First-principles data

According to r²SCAN, hcp Sc in P63/mmc has a volume of 25 Å³/atom. Experimentally, it has a volume of 25.00 Å³/atom (diffraction).
At the PBEsol level, rock-salt lutetium bismuthide in Fm-3m, no. 225 (+0.8% uniaxial strain along [111]) shows a density of states within about 0.2 eV of the Fermi level of 0.152 states/eV per atom, a mean Fermi velocity of 7.590 10⁵ m/s, an energy relative to the unstrained cell of 0.340 meV/atom and a uniaxial stress, positive in tension of 0.503 GPa.
According to PBEsol, TaVMoO8 in Cm, no. 8 (-4.5% biaxial strain in the (100) plane) has a volume of 13 Å³/atom.
According to r²SCAN, Zr3Au4 in R-3, no. 148 has a density of states within about 0.4 eV of the Fermi level of 0.877 states/eV per atom.